With GGA-PBEsol, we obtain for the Ir-Au compound Ir3Au in P4/mmm a mean atomic volume of 14.8 Å3/atom.
With MACE-MPA-0 (machine-learned potential), we obtain for dolomite-type MgCdC2O6 in R-3 (-1.5% uniaxial strain along [11-20]) a mean atomic volume of 10.7 Å3/atom. Measurements on unstrained MgCdC2O6 (R-3) find a volume of 10.30 Å³/atom (diffraction).
Calculations on Al5BIn2N8 in Cm with GGA-PBEsol yield a mean atomic volume of 11.0 Å3/atom.
With PET-OMat-S (machine-learned potential), we obtain for barium strontium titanium oxide (BaSrTi2O6) in P4/mmm (-0.8% biaxial strain in the (001) plane) a mean atomic volume of 12.6 Å3/atom.
Calculations on the Mn-Fe-Rh-Ni compound Mn2Fe3Rh2Ni3 in P4/mmm with PET-OMat-S (machine-learned potential) yield a mean atomic volume of 12.0 Å3/atom.
With rigid-ion Morse (force field), we obtain for K2NiF4-type Ca2O4Si (at 8 GPa) a mean atomic volume of 10.6 Å3/atom. When Ca2O4Si (P21/c) at ambient pressure is measured, the volume is 12.32 Å³/atom (diffraction).
Calculations on tantalum telluride (Ta2Te3) in C2/m (-1% uniaxial strain along [010]) with r2SCAN+D3(BJ) yield a mean atomic volume of 26.2 Å3/atom. Experimentally, unstrained Ta2Te3 (C2/m) has a volume of 25.83 Å³/atom (diffraction).
With r2SCAN+rVV10, we obtain for beryllium zinc sulfide (Be2Zn5S7) in R3m a mean atomic volume of 17.9 Å3/atom.
With MS0, we obtain for CHf4N3 in Cmmm a mean atomic volume of 11.6 Å3/atom.
With rev-vdW-DF2, we obtain for ordered GaSe0.75S0.25 in P6_3mc a mean atomic volume of 24.2 Å3/atom.
With MACE-MPA-0 (machine-learned potential), we obtain for AsBi2S2 in C2/m a mean atomic volume of 26.9 Å3/atom.
Calculations on Al5AsN4 in R-3m with DFT-LDA yield a mean atomic volume of 10.1 Å3/atom.